{"compound": "ZrWN2", "space_group": "P-6", "system": "-2% biaxial strain in the (0001) plane", "method": "MACE-MPA-0 (machine-learned potential)", "V/N [A^3/atom]": 11.4}
{"compound": "Ti3Co7", "space_group": "C2/m", "system": "pressure: 5 GPa", "method": "SevenNet-0 (machine-learned potential)", "V/N [A^3/atom]": 11.6}
{"compound": "CuCl2", "space_group": "P21/c", "method": "optPBE-vdW", "V/N [A^3/atom]": 21.8, "observed": "CuCl2 (C2/m): volume 21.92 Å³/atom (diffraction)"}
{"compound": "AuIn2SnBi", "space_group": "P3m1", "method": "r2SCAN meta-GGA", "V/N [A^3/atom]": 27.4}
{"compound": "Ta4Mo3", "space_group": "R3m", "method": "r2SCAN meta-GGA", "V/N [A^3/atom]": 16.9}
{"compound": "As2S3", "space_group": "P-1", "system": "uniaxial [010] strain of +1%", "method": "HSE06+D3", "V/N [A^3/atom]": 25.9, "observed": "unstrained As2S3 (P-1): volume 24.42 Å³/atom (diffraction)"}
{"compound": "V4NO", "space_group": "I41md", "method": "PET-OMat-S (machine-learned potential)", "V/N [A^3/atom]": 12.1}
{"compound": "Cu3PSe4", "space_group": "Pmn21", "method": "PBE0", "V/N [A^3/atom]": 20.8, "observed": "volume 20.45 Å³/atom (diffraction)"}
{"compound": "Cd4S2SeTe", "space_group": "P3m1", "system": "-1% uniaxial strain along [0001]", "method": "DFT-LDA", "V/N [A^3/atom]": 27.3}
{"compound": "MoFe2Pt3", "space_group": "P4/mmm", "method": "EAM (force field)", "V/N [A^3/atom]": 13.8}
{"compound": "LiFePb2O6", "space_group": "I4/m", "method": "DFT (PBEsol)", "V/N [A^3/atom]": 10.8}
{"compound": "CdMnGe", "space_group": "P4/nmm", "method": "HSE06 hybrid DFT", "V/N [A^3/atom]": 19.6}